Simulation summary

We ran rMS-RPBEl on Cu2SnSiS4 (I-42m) (on the lattice of Cu2CoSiS4) and found that its density of states within about 0.2 eV of the Fermi level is 0.100 states/eV per atom.
When cubic MgRhPdGa (F-43m) is calculated with DFT-LDA, the density of states within about 0.2 eV of the Fermi level is 0.430 states/eV per atom and the mean Fermi velocity is 5.179 10⁵ m/s.
When tetragonal LaPtGe3 (I4mm) is calculated with HSE, the density of states within about 0.2 eV of the Fermi level is 0.199 states/eV per atom, the shear modulus (Hill average) is 43.87 GPa, the Young's modulus (Hill average) is 115.8 GPa, the elastic constant C11 is 152.9 GPa, the elastic constant C12 is 96.22 GPa and the elastic constant C13 is 74.06 GPa.
When Na2CdSnS4 (I-4) (+2.25% shear strain between [110] and [001]) is calculated with HSE, the computed smallest direct gap is 3.004 eV.
When tetragonal Rb2PoBr6 (I4/m) is calculated with LAK, the hole mass (harmonic mean over directions) is 1.426 m_e.
When monoclinic Fr3Cs2HBr4 (C2/m) is calculated with AM05 (remark: doubtful: it includes the strain energy of another functional's geometry), the energy of mixing from Fr5HBr4 and Cs5HBr4 in the I4/m structure is 0.561 meV/atom.
When monoclinic Li2LaBiS4 (P2/m) is calculated with r²SCAN, the density is 4.545 g/cm³, the mean distance to the nearest neighbour is 2.786 Å, the lattice constant a is 6.691 Å, the lattice constant b is 4.065 Å, the lattice constant c is 7.025 Å and the β of the conventional cell is 110.5 °.
When monoclinic Sn5CdSe6 (C2/m) is calculated with r²SCAN, the mean distance from the Cd site to its 6 nearest neighbours is 2.894 Å.
We ran r2SCAN+SOC on orthorhombic V5Mo3 (Cmmm) and found that its density of states within about 0.2 eV of the Fermi level is 1.056 states/eV per atom.
We ran GGA-PBEsol on tetragonal MnNiCu (I4mm) and found that its net moment is 1.26 μB/atom.
We ran HSE on tetragonal B5N2P2As (I-4m2) (-3% uniaxial strain parallel to [001]) and found that its computed band gap is 0.93 eV.
When cubic W3Te (Pm-3n) is calculated with DFT-LDA, the energy of formation is 0.74 eV/atom.
When orthorhombic AgScAu2Si2 (Amm2) is calculated with r²SCAN, the computed band gap is 0.00 eV.
We ran r²SCAN on rhombohedral InB4NP4 (R3m) (at the lattice parameters of InB4NAs4) and found that its computed smallest direct gap is 0.683 eV.
When rhombohedral ScNaSe2 (R3m) is calculated with r²SCAN, the density is 3.668 g/cm³, the mean distance to the nearest neighbour is 2.730 Å, the lattice constant a is 3.940 Å, the lattice constant c is 22.82 Å and the mean distance from the Na site to its 4 nearest neighbours is 2.875 Å.
Experimentally, GeS2 (I-42d) has a volume of 22.88 Å³/atom (diffraction). We ran GGA-PBEsol on GeS2 (Pnnm) and found that its volume is 20.5 Å³/atom.
When cubic Cs2RbScF6 (Fm-3m) is calculated with GGA-PBEsol, the volume is 20.3 Å³/atom.
When hexagonal NbVCN (P-6m2) is calculated with HSE, the net moment is 0.31 μB/atom.
We ran r2SCAN+rVV10 on monoclinic PtTeF2 (P2_1/m) and found that its lowest optical phonon at the zone centre (negative if imaginary) is 47.23 cm⁻¹.
When tetragonal Cd2GeSiSb4 (I-4) is calculated with PET-MAD-S 1.6 (machine-learned potential), the energy of formation is -0.01 eV/atom.
We ran r2SCAN+D3(BJ)-ATM on cubic calcium pyrotantalate (Fd-3m) and found that its energy of formation is -3.35 eV/atom.
When cubic TiPtSn (F-43m) (at the lattice parameters of TiPtGe) is calculated with DFT-LDA, the computed band gap is 0.92 eV.
We ran rVV10 on tetragonal V2Sn (I4/mmm) (external pressure of 9 GPa) and found that its volume is 15.4 Å³/atom.
We ran SOGGA on zinc-blende ZnSe (F-43m) (+3% uniaxial strain along [001], other dimensions held) and found that its lowest optical phonon at the zone centre (negative if imaginary) is 201.6 cm⁻¹.